First-principles data

With r²SCAN, we obtain for ordered In0.5Ga0.5F3 (space group P-31c, no. 163) a lattice constant a of 4.991 Å and a lattice constant c of 9.335 Å.

In experiments on Bi2Ge3O9 (P63/m), a = 7.006, c = 9.786 Å (diffraction). With HSE, we obtain for Bi2Ge3O9 (space group P6_3/m, no. 176) a lattice constant a of 7.048 Å and a lattice constant c of 10.02 Å.

Calculations on Ru substituting for W in 2H-WTe2 (space group P63/mmc) (25% Ru) with r2SCAN+rVV10 yield a lattice constant a of 3.569 Å, a lattice constant c of 14.02 Å, a mean distance from the doped site to its 6 nearest neighbours of 2.647 Å and a change in volume per atom of 0.327 %.

With GGA-PBEsol, we obtain for Bi substituting for In in rock-salt InAs (space group Fm-3m) (1 in 16) a lattice constant a of 5.663 Å, a mean distance from the doped site to its 6 nearest neighbours of 2.897 Å and a change in volume per atom of 0.781 %.

With r²SCAN, we obtain for Sc6InS4 (space group P2_1/m, no. 11) a lattice constant a of 3.684 Å, a lattice constant b of 18.89 Å and a lattice constant c of 6.421 Å.

With r²SCAN, we obtain for Zr6MnSi2 (space group P31m, no. 157) a lattice constant a of 7.474 Å and a lattice constant c of 3.591 Å.

With HSE, we obtain for Li2CaMgBr6 (space group R3, no. 146) a lattice constant a of 6.906 Å, a lattice constant c of 19.05 Å, a density of 3.531 g/cm³, a mean distance to the nearest neighbour of 2.690 Å and a mean distance from Li to its 6 nearest neighbours of 2.774 Å.

With r²SCAN, we obtain for ScHf2NiCu2Al3 (space group Amm2) a lattice constant a of 3.965 Å, a lattice constant b of 11.17 Å, a lattice constant c of 6.489 Å, a density of 7.726 g/cm³, a mean distance to the nearest neighbour of 2.549 Å and a shortest distance between two atoms of 2.482 Å.

With r²SCAN, we obtain for ordered TiP0.5Sb0.5 (space group P6_3/mmc, no. 194) a lattice constant a of 3.640 Å and a lattice constant c of 12.56 Å.

With r²SCAN, we obtain for W substituting for V in zircon-type ScVO4 (space group I41/amd) (1 in 6) a lattice constant a of 6.791 Å, a lattice constant c of 6.209 Å, a mean distance from the doped site to its 4 nearest neighbours of 1.765 Å and a change in volume per atom of 1.828 %.

Calculations on Rb2K2CdBi2 (space group R-3m, no. 166) with r²SCAN yield a lattice constant a of 6.308 Å and a lattice constant c of 30.09 Å.

With r²SCAN, we obtain for a nickel atom occupying an aluminum lattice site (Ni_Al) in TaCo2Al (space group Fm-3m, no. 225) (site fraction 1/8) (remark: doubtful) a lattice constant a of 5.901 Å, a mean distance from the doped site to its 8 nearest neighbours of 2.599 Å and a change in volume per atom of -1.019 %.

With r²SCAN, we obtain for a zirconium atom occupying a lanthanum lattice site (Zr_La) in LaRuFeSi2 (space group I-4m2, no. 119) (site fraction 1/5) a lattice constant a of 4.115 Å, a lattice constant c of 9.733 Å, a mean distance from the doped site to its 18 nearest neighbours of 3.196 Å and a change in volume per atom of -3.554 %.

With r²SCAN, we obtain for a manganese atom occupying a germanium lattice site (Mn_Ge) (site 1 of 2) in germanium disulfide (space group Fdd2, no. 43) (site fraction 1/12) a lattice constant a of 11.78 Å, a lattice constant b of 22.84 Å, a lattice constant c of 7.064 Å, a mean distance from the doped site to its 4 nearest neighbours of 2.194 Å and a change in volume per atom of -5.615 %.

Calculations on a silver atom occupying a niobium lattice site (Ag_Nb) in rock-salt niobium carbide (site fraction 1/16) with r²SCAN yield a lattice constant a of 4.495 Å, a mean distance from the doped site to its 6 nearest neighbours of 2.331 Å and a change in volume per atom of 0.954 %.

With r²SCAN, we obtain for a cadmium atom occupying a gallium lattice site (Cd_Ga) in Mg6ZnGa (space group Amm2, no. 38) (site fraction 1/8) a lattice constant a of 4.892 Å, a lattice constant b of 6.319 Å, a lattice constant c of 10.48 Å, a mean distance from the doped site to its 12 nearest neighbours of 3.092 Å and a change in volume per atom of 0.400 %.

Calculations on a fluorine atom occupying an oxygen lattice site (F_O) (5-fold site) in güggenite (MgCu2O3) (F doping level: 8.33%) with r²SCAN yield a lattice constant a of 4.083 Å, a lattice constant b of 9.444 Å, a lattice constant c of 3.163 Å, a mean distance from the doped site to its 5 nearest neighbours of 2.158 Å and a change in volume per atom of 2.040 %.

With r²SCAN, we obtain for Ti substituting for Zr in Sc2ZrS3 (space group P63/mmc) (1 in 6) a lattice constant a of 3.591 Å, a lattice constant c of 18.91 Å, a mean distance from the doped site to its 6 nearest neighbours of 2.577 Å and a change in volume per atom of -0.792 %.

With GGA-PBEsol, we obtain for GdO2 (space group C2/m, no. 12) a lattice constant a of 6.545 Å, a lattice constant b of 3.877 Å and a lattice constant c of 6.277 Å.

With r²SCAN, we obtain for Na substituting for Li in LiFeSiO4 (space group Pc) (1 in 4) a lattice constant a of 5.020 Å, a lattice constant b of 5.772 Å, a lattice constant c of 7.777 Å, a mean distance from the doped site to its 4 nearest neighbours of 2.189 Å and a change in volume per atom of 4.871 %.

Calculations on InGa3N4 (space group I-42m) with r²SCAN yield a lattice constant a of 4.629 Å and a lattice constant c of 9.201 Å.

With r²SCAN, we obtain for Ca2Bi3 (space group C2/m, no. 12) a lattice constant a of 9.148 Å, a lattice constant b of 9.169 Å, a lattice constant c of 4.364 Å, a density of 7.252 g/cm³, a mean distance to the nearest neighbour of 3.280 Å and a β of the conventional cell of 117.8 °.

With r²SCAN, we obtain for Pd2AgZn (space group P4/mmm, no. 123) a lattice constant a of 2.949 Å and a lattice constant c of 6.891 Å.

With r²SCAN, we obtain for YbRu2Si2 (space group I4/mmm, no. 139) (remark: doubtful) a lattice constant a of 4.163 Å and a lattice constant c of 9.538 Å.

Calculations on Ge4Si (space group C2/m) with r²SCAN yield a lattice constant a of 13.18 Å, a lattice constant b of 3.976 Å, a lattice constant c of 9.737 Å, a density of 4.765 g/cm³, a mean distance to the nearest neighbour of 2.414 Å and a β of the conventional cell of 119.5 °.

With HSE, we obtain for W substituting for Cr in BaCrO4 (space group I41/a) (1 in 10) a lattice constant a of 5.378 Å, a lattice constant c of 13.18 Å, a mean distance from the doped site to its 4 nearest neighbours of 1.771 Å and a change in volume per atom of 0.999 %.

Calculations on a nickel atom occupying an iron lattice site (Ni_Fe) in LaCrFeP2 (space group I-4m2, no. 119) (site fraction 1/5) with r²SCAN yield a lattice constant a of 3.759 Å, a lattice constant c of 11.99 Å, a mean distance from the doped site to its 4 nearest neighbours of 2.286 Å and a change in volume per atom of 0.023 %.

With r²SCAN, we obtain for Mn substituting for Cu (site 3 of 4) in Co3Cu4Al (space group P3m1) (6.25% Mn) a lattice constant a of 2.554 Å, a lattice constant c of 16.60 Å, a mean distance from the doped site to its 12 nearest neighbours of 2.565 Å and a change in volume per atom of 0.783 %.

Calculations on Hg substituting for Au in AuZnGe (space group F-43m) (1 in 8) with r²SCAN yield a lattice constant a of 6.103 Å, a mean distance from the doped site to its 8 nearest neighbours of 2.737 Å and a change in volume per atom of 1.341 %.

Calculations on a selenium atom occupying a sulfur lattice site (Se_S) (site 2 of 2) in ordered AgAlS1.5Te0.5 (space group C2, no. 5) (Se doping level: 8.33%) with HSE yield a lattice constant a of 12.11 Å, a lattice constant b of 5.847 Å, a lattice constant c of 6.038 Å, a mean distance from the doped site to its 4 nearest neighbours of 2.552 Å and a change in volume per atom of 0.947 %.

With r²SCAN, we obtain for Cs2ZnSi (space group Cmcm) a lattice constant a of 11.63 Å, a lattice constant b of 7.873 Å, a lattice constant c of 6.657 Å, a density of 3.914 g/cm³, a mean distance to the nearest neighbour of 3.043 Å and a shortest distance between two atoms of 2.347 Å.

Calculations on a bromine atom occupying a selenium lattice site (Br_Se) (site 4 of 6) in BiSb3Se6 (space group P2_1/m, no. 11) (site fraction 1/24) with r²SCAN yield a lattice constant a of 11.97 Å, a lattice constant b of 4.110 Å, a lattice constant c of 12.68 Å, a mean distance from the doped site to its nearest neighbour of 3.069 Å and a change in volume per atom of 1.341 %.